Q: What does GGA-PBE give for YNbO4 [P-4m2] (at 4 gigapascals)?
A: The cell volume per atom is 11 A^3/atom.
As measured, YNbO4 (C2/c) at ambient pressure has a volume of 12.22 Å³/atom (diffraction).

Task: estimate the GGA-PBE result for a two-dimensional crystal of NbSe2 (remark: without LO-TO splitting).
Answer: highest Γ-point phonon frequency 286 cm-1

Task: estimate the GGA-PBE result for L11 NiCu.
Answer: enthalpy of formation 0.0 eV atom⁻¹

Q: What does MACE-MPA-0+D3(BJ) (machine-learned potential) give for a two-dimensional crystal of BiSbTe3 (under an in-plane biaxial strain of -0.5%)?
A: The softest optical mode frequency at q = 0 (negative if unstable) is 43.76 cm-1.